Simulation summary

Cl1 Lu4 O4 P1 (C2/m) by GGA-PBE -> calculated band gap 0.59 eV
zinc-blende Si₀.₅Ge₀.₅, +1.2% (110) biaxial strain by HSEsol -> calculated band gap 0.96 eV; vs measured: Si0.5Ge0.5 (alloy, amorphous): optical gap = 1.45 eV (film, hydrogenated a-Si,Ge:H, about 50 at.% Ge, glow discharge, Tauc plot)
ordered Sn₀.₃Si₀.₇ (R3m), -3% (0001) biaxial strain by GGA-PBE -> calculated band gap 0.00 eV
Cu1 Mn6 Pt5 (Pmmm), -2.4% (010) biaxial strain by MACE-MPA-0 (machine-learned potential) -> E(ε) − E(0) 6.818 meV atom⁻¹, half-trace of the in-plane stress tensor (compression negative) -3.054 GPa
Al3 As4 In3 P2 (Cm), +0.8% (010) biaxial strain by PBEsol+D3 -> calculated direct gap E_g,dir 0.895 eV
ordered Ba₀.₅Ca₀.₅ZrO₃ (P4/mmm) by HSE06@PBE -> calculated direct gap E_g,dir 5.206 eV
MgSn2GeO4 (Cm) by rev-vdW-DF2 -> calculated direct gap E_g,dir 1.234 eV
Ge1 Pb1 (F4̄3m) by WC -> average volume per atom 31.7 Å³ per atom
Cu1 O8 Rh4 Zn1 (F4̄3m) by MACE-MPA-0 (machine-learned potential) (remark: without LO-TO splitting) -> top zone-centre optical mode 523 1/cm
Mn2 Ta1 (P6₃/mmc) by revTPSS (remark: doubtful) -> net magnetic moment μ 0.40 μB/atom
PbCdSe2 (Cm), on the lattice of PbCdS2 by HSE06@PBE -> calculated band gap 1.18 eV
ordered In₀.₂₅Ga₀.₂₅Al₀.₅Sb (P1), P1 configuration, 58% heteroatomic pairs by GGA-PBEsol (remark: doubtful: it includes the strain energy of another functional's geometry) -> energy measured from that of the Cm ordering with an unlike-pair fraction of 46% -0.741 meV atom⁻¹
Hf1 Si2 W1 (Pmc2₁) by GGA-PBE -> density of states within about 0.2 eV of the Fermi energy 0.603 states/eV per atom
Cr1 Mn2 Si1 (Fm3̄m) by PET-OMat-S (machine-learned potential) -> enthalpy of formation -0.36 eV atom⁻¹
Ga3 Li1 (Pm3̄m) by BLYP -> Poisson's ratio (Voigt–Reuss–Hill average) 0.375, longitudinal sound velocity v_l (polycrystalline) 2.958 km s⁻¹, transverse sound velocity v_t of the polycrystalline aggregate 1.324 km s⁻¹, elastic-constant Debye temperature T_D 166.2 K
ordered Ba₀.₅Ca₀.₅NbO₃ (P4/mmm), in the SrCaNb₂O₆ lattice by GGA-PBEsol -> average nearest-neighbor distance 2.151 angstrom, average distance from the Ba site to its 12 nearest neighbors 2.871 angstrom
ordered MnSe₀.₅Te₀.₅ (P2/m), +3% [001] uniaxial strain, lateral dimensions fixed by HSE -> highest spin magnetic moment among all atomic sites 4.502 Bohr magnetons
In3Ga3As5Sb (Cm), +0.75% uniaxial strain along [010] by LDA -> average volume per atom 25.8 Å³ per atom
O7 P2 Si1 (P2₁/c) by GGA-PBEsol -> relative energy E_rel (reference: P63/m structure) 63.75 meV atom⁻¹
double perovskite LiLa₂RuO₆ by PW91 -> calculated band gap 0.38 eV
Se5 Te1 (C2), P = 4.5 GPa by PBE+D3(BJ) -> average volume per atom 22.7 Å³ per atom
Ga2 N3 Y1 (P2₁/m) by r2SCAN+SOC -> enthalpy of formation -0.74 eV atom⁻¹
TiO2-II (Pbcn), +1.6% uniaxial strain along [001] by LDA -> average volume per atom 9.9 Å³ per atom; vs measured: unstrained TiO2 (P42/mnm): volume = 10.41 Å³/atom (diffraction)
Ba3Ti2SnO9 (Amm2) by GGA-PBE -> electron effective mass m* 2.55 m0
Fe1 O4 Ta1 (P2/c) by PET-OMat-S (machine-learned potential) -> relative energy E_rel (reference: P21/c structure) -27.61 meV atom⁻¹
wurtzite BeSe, +3% (0001) biaxial strain by GFN1-xTB (tight binding) -> E(ε) − E(0) 20.30 meV atom⁻¹, half-trace of the in-plane stress tensor (compression negative) 5.981 GPa
AsSc3SeTe5 (Cm) by PBE+D3(BJ) -> average distance from the Sc site to its 5 nearest neighbors 2.914 angstrom
Sr3ZrTi2O9 (P4/mmm), on the lattice of Ba3ZrTi2O9 by GGA-PBEsol -> average nearest-neighbor distance 2.157 angstrom, average distance from the Sr site to its 12 nearest neighbors 2.871 angstrom
TlI-type AgCl (Cmcm) by PBE+D2 (remark: doubtful: it includes the strain energy of another functional's geometry) -> enthalpy of formation -0.44 eV atom⁻¹; vs measured: AgCl (Fm-3m): formation enthalpy = -0.6581 eV/atom (298.15 K)
B6 Ba2 Ni1 O12 (R3̄) by GGA-PBE -> net magnetic moment μ 0.10 μB/atom
Cu1 Ni1 Ru2 (P2/m), P = 5 GPa by GGA-PBE -> density of states within about 0.2 eV of the Fermi energy 1.231 states/eV per atom, mean magnitude of the group velocity on the Fermi surface 3.428 10⁵ m/s
ordered W₀.₅Mo₀.₅ (R3), -2.4% (101̄0) biaxial strain by GGA-PBEsol -> density of states within about 0.2 eV of the Fermi energy 0.527 states/eV per atom, E(ε) − E(0) 25.73 meV atom⁻¹, half-trace of the in-plane stress tensor (compression negative) -10.74 GPa